{"compound": "AgPN2", "space_group": "No. 122", "method": "GGA-PBEsol", "direction-averaged hole mass mh (harmonic mean) [mₑ]": 1.302, "Voigt–Reuss–Hill shear modulus [GPa]": 83.26, "isotropic Young's modulus in the Voigt–Reuss–Hill (VRH) scheme [GPa]": 219.3, "single-crystal elastic constant C11 [GPa]": 299.4, "single-crystal elastic constant C12 [GPa]": 130.7}
{"compound": "ZnSe", "space_group": "No. 225", "expt.": "ZnSe (F-43m): volume 22.76 Å³/atom (diffraction)", "method": "r²SCAN", "average volume per atom [Å3/atom]": 18.8}